crystal; symmetry; case; functional; remark; result; measured
β-PbO; -; -; rev-vdW-DF2; doubtful; reciprocal of the direction-averaged inverse hole effective mass 2.205 m_0; -
intermetallic FeIr₃; #221; -; vdW-DF; -; total magnetic moment per atom 0.85 μB/atom; -
IrCu4Al5; C2/m; -; r2SCAN meta-GGA; -; E_f -0.38 eV atom⁻¹; -
intermetallic PdAu₂; #12; -2.4% [010] uniaxial strain; DFT (PBEsol); doubtful; elastic strain energy 1.799 meV atom⁻¹; -
Co₃Si (cobalt silicide); #194; +3% [1-100] uniaxial strain; GFN1-xTB (tight binding); -; "elastic strain energy 6.177 meV atom⁻¹; uniaxial stress (tension positive) 5.605 GPa"; -
Mg₃HgZn₄Se₈ (magnesium mercury zinc selenide); #156; -3% biaxial strain in (0001), no Poisson relaxation; HSE06 hybrid DFT; -; "calculated direct gap Eg,dir 1.596 eV; elastic strain energy 19.68 meV atom⁻¹; average in-plane stress (tensile positive) -4.306 GPa"; -
TaSn₂Pt₂Se₁₀ (tantalum tin platinum selenide); #164; +1.6% [1-100] uniaxial strain; DFT-LDA; -; calculated E_gap 0.00 eV; -
Y₂Ni₃MnGe₄ (yttrium nickel manganese germanide); #115; -2.4% (001) biaxial strain; DFT (PBEsol); -; atomic volume 15.4 Å^3/atom; -
PbBi₂S₄ (lead bismuth sulfide); #166; -3% (0001) biaxial strain; DD-RSH-CAM; -; calculated E_gap 1.40 eV; -
AgIn2PSe2; I-4m2; -; sX-LDA; -; calculated direct gap Eg,dir 0.626 eV; -
LuBiH2O2S2; Pm; -; r2SCAN meta-GGA; -; E_f -1.53 eV atom⁻¹; -
Y₃Pd₄As₄ (yttrium palladium arsenide); #71; -; r2SCAN meta-GGA; -; atomic volume 19.5 Å^3/atom; -
SrCaAs₄ (strontium calcium arsenide); #12; -; PET-MAD-S 1.6 (machine-learned potential); -; "GH 20.80 GPa; Hill Young's modulus EH 55.03 GPa; Poisson's ratio from the Hill-averaged bulk and shear moduli 0.323; vL (polycrystal) 4.090 km s⁻¹; transverse elastic wave velocity in the polycrystal 2.091 km s⁻¹; Debye temperature from elastic constants 239.0 K"; -
Hf₄Fe₄Co₂Rh₂AlIn₃; #42; -; DFT (PBEsol); -; electronic density of states near the Fermi level (within about 0.4 eV) 0.520 states/eV per atom; -
Te₂SbAsCl₂; #8; -; DFT-LDA; -; CBM effective mass 0.24 m_0; -
Mg₂GaBiO₆ (magnesium gallium bismuth oxide); #146; -; r2SCAN meta-GGA; -; B0 165 GPa; -
NaCl-type UBi; -; -; DFT (PBEsol); -; "electronic density of states near the Fermi level (within about 0.2 eV) 4.034 states/eV per atom; Fermi velocity averaged over the Fermi surface 0.763 10⁵ m/s; spin polarisation near the Fermi level 90.86 %; highest spin magnetic moment among all atomic sites 2.409 μB; elastic stiffness constant C11 174.1 GPa; elastic stiffness constant C12 22.36 GPa"; ordered moment 3 μB (for U, neutron diffraction)
MgZn3STe3; Amm2; +2% uniaxial strain along [100]; DFT (PBEsol); -; CBM effective mass 0.10 m_0; -
In₄SnS₄ (indium tin sulfide); #205; -; HSEsol; -; CBM effective mass 0.17 m_0; -
SbInO₃; #62; -; SevenNet-l3i5 (machine-learned potential); -; lowest Γ-point phonon frequency excluding acoustic modes (imaginary reported as negative) 75.29 1/cm; -
C₁₈H₁₆Cl₂N₄Pd; #2; at a pressure of 1 GPa; PET-OMat-S+D3(BJ) (machine-learned potential); -; atomic volume 9.8 Å^3/atom; C18H16Cl2N4Pd (P-1) at ambient pressure: volume 10.46 Å³/atom (100 K, diffraction)
intermetallic CuAuAgSn₂; #156; -; DFT-LDA; -; calculated E_gap 0.00 eV; -
TiMo₃S₆Te₂; #156; in the ZrMo₃S₆Te₂ lattice; r²SCAN+D3(BJ); -; electronic density of states near the Fermi level (within about 0.4 eV) 0.231 states/eV per atom; -
Cd₂Be₂SeTe₃; #156; -; SCAN+rVV10; -; E_f -0.37 eV atom⁻¹; -
intermetallic Fe₅Co₂Ni₅; #12; -; r2SCAN meta-GGA; -; "shortest Co nearest-neighbour distance 2.436 Å; maximum first-shell Co–neighbour separation r_max 2.591 Å"; -
C₉H₈BrNO; #2; at a pressure of 2 GPa; r²SCAN+D3(BJ); -; lowest Γ-point phonon frequency excluding acoustic modes (imaginary reported as negative) 61.54 1/cm; -
intermetallic PuRh₃; #221; +1.2% (111) biaxial strain; r2SCAN meta-GGA; -; lowest Γ-point phonon frequency excluding acoustic modes (imaginary reported as negative) 122.9 1/cm; -
LiSiNO; #59; -; DFT (PBEsol); -; "GH 151.8 GPa; Hill Young's modulus EH 352.6 GPa; Poisson's ratio from the Hill-averaged bulk and shear moduli 0.162; vL (polycrystal) 10.26 km s⁻¹; transverse elastic wave velocity in the polycrystal 6.521 km s⁻¹"; -
D024 TiPt₃; -; -2% (0001) biaxial strain; PET-OMAD-S (machine-learned potential); -; "elastic strain energy 17.88 meV atom⁻¹; average in-plane stress (tensile positive) -10.08 GPa"; -
SeO3; Cmcm; at 1 GPa; r²SCAN+D3(BJ); -; calculated E_gap 2.45 eV; -
NaCl-type NpSe; -; -; DFT-LDA; without LO-TO splitting; highest-frequency Γ mode without LO–TO splitting 214 1/cm; -
CoRu₂Ni₃Si₆ (cobalt ruthenium nickel silicide); #99; -; HSE06 hybrid DFT; -; calculated E_gap 0.00 eV; -